| Crystal | Symmetry | Case | Method | Remark | Calculated VBM–CBM gap [eV] | experimental value |
|---|---|---|---|---|---|---|
| CuScO2 | - | thin film exposing the (11-20) face, t ≈ 10 Å, outermost Sc atoms replaced with Y | HSE06 | - | 2.8 | - |
| CuBaSi | P4/nmm | (1 0 0) face, t_film = 6.2 Å | PBEsol | - | 0.0 | - |
| Fe5V4Nb | P4/mmm | - | MS1 | - | 0.0 | - |
| HfNa2I6 | R-3 | 2D form, 1-layer | HSE06+D3 | - | 3.4 | - |
| barium yttrium niobate | Fm-3m | - | PBEsol | - | 3.0 | band gap 3.8 eV (powder, diffuse reflectance) |
| AuAg4In | Cmmm | - | LDA | - | 0.0 | - |
| MoSiGe | P3_212 | - | optB86b-vdW | doubtful: the gap is so narrow that the bands may be crossed or inverted | 0.0 | - |
| BeCd4Te5 | Imm2 | (100) surface, 6.7 Å film | HSE06 | - | 2.4 | - |